{"formula": "AlBaGe", "sg": "P-6m2, No. 187", "xc": "DFT-PBEsol", "remark": "without LO-TO splitting", "highest phonon wavenumber at q = 0 (without LO–TO splitting) [cm⁻¹]": 341}
{"formula": "ordered Sn0.25Si0.75", "sg": "P3m1, No. 156", "case": "on the lattice of GeSi3", "xc": "CHGNet 0.3.0 (machine-learned potential)", "remark": "without LO-TO splitting", "highest phonon wavenumber at q = 0 (without LO–TO splitting) [cm⁻¹]": 445}
{"formula": "D03 LaMg3", "xc": "vdW-DF-cx", "remark": "without LO-TO splitting", "highest phonon wavenumber at q = 0 (without LO–TO splitting) [cm⁻¹]": 253}
{"formula": "RbTeSeO6", "sg": "Imma, No. 74", "xc": "SevenNet-l3i5 (machine-learned potential)", "remark": "without LO-TO splitting", "highest phonon wavenumber at q = 0 (without LO–TO splitting) [cm⁻¹]": 544}
{"formula": "ordered Sn0.25Si0.75C", "sg": "P-43m, No. 215", "xc": "DFT-PBE", "remark": "without LO-TO splitting", "highest phonon wavenumber at q = 0 (without LO–TO splitting) [cm⁻¹]": 772}
{"formula": "WC-type chromium monocarbide", "case": "-1% biaxial strain in the (0001) plane", "xc": "DFT-PBEsol", "remark": "without LO-TO splitting", "highest phonon wavenumber at q = 0 (without LO–TO splitting) [cm⁻¹]": 639}
{"formula": "Au3CsSe2", "sg": "P-3m1, No. 164", "case": "-2.25% biaxial strain in the (10-10) plane", "xc": "RPBE", "remark": "without LO-TO splitting", "highest phonon wavenumber at q = 0 (without LO–TO splitting) [cm⁻¹]": 233}
{"formula": "diamond (carbon)", "case": "+3% biaxial strain in the (001) plane, other dimensions held", "measured": "unstrained C (diamond, Fd-3m): highest zone-centre phonon 1332 cm⁻¹ (single crystal, Raman)", "xc": "r2SCAN+D3(BJ)-ATM", "remark": "without LO-TO splitting", "highest phonon wavenumber at q = 0 (without LO–TO splitting) [cm⁻¹]": 1269}
{"formula": "Co2ZrH4", "sg": "I4_1/a, No. 88", "xc": "MACE-MPA-0 (machine-learned potential)", "remark": "without LO-TO splitting", "highest phonon wavenumber at q = 0 (without LO–TO splitting) [cm⁻¹]": 1429}
{"formula": "SnIn2Ag2Sb", "sg": "P-4m2, No. 115", "xc": "MACE-MPA-0 (machine-learned potential)", "remark": "without LO-TO splitting", "highest phonon wavenumber at q = 0 (without LO–TO splitting) [cm⁻¹]": 121}
{"formula": "copper(II) sulphide", "sg": "P4_2/mmc, No. 131", "case": "at 20 GPa", "measured": "CuS (hexagonal covellite, P63/mmc): highest zone-centre phonon 474.6 cm⁻¹ (powder, nanostructure, Raman spectroscopy)", "xc": "DFT (LDA)", "remark": "without LO-TO splitting", "highest phonon wavenumber at q = 0 (without LO–TO splitting) [cm⁻¹]": 447}
{"formula": "BiGaO3", "sg": "R-3c, No. 167", "xc": "DFT-PBE", "remark": "without LO-TO splitting", "highest phonon wavenumber at q = 0 (without LO–TO splitting) [cm⁻¹]": 645}
{"formula": "HgCa2Sb", "sg": "Fm-3m, No. 225", "xc": "PET-OMat-S (machine-learned potential)", "remark": "without LO-TO splitting", "highest phonon wavenumber at q = 0 (without LO–TO splitting) [cm⁻¹]": 148}
{"formula": "ordered HgS0.5Te0.5", "sg": "P3m1, No. 156", "case": "+1% biaxial strain in the (0001) plane", "xc": "DFT-PBEsol", "remark": "without LO-TO splitting", "highest phonon wavenumber at q = 0 (without LO–TO splitting) [cm⁻¹]": 233}
{"formula": "ordered AlAs0.5Sb0.5", "sg": "R3m, No. 160", "case": "-0.8% biaxial strain in the (0001) plane", "xc": "DFT-PBE", "remark": "without LO-TO splitting", "highest phonon wavenumber at q = 0 (without LO–TO splitting) [cm⁻¹]": 349}
{"formula": "cubic tungstia", "case": "+1% biaxial strain in the (001) plane, other dimensions held", "xc": "DFT-PBE", "remark": "without LO-TO splitting", "highest phonon wavenumber at q = 0 (without LO–TO splitting) [cm⁻¹]": 561}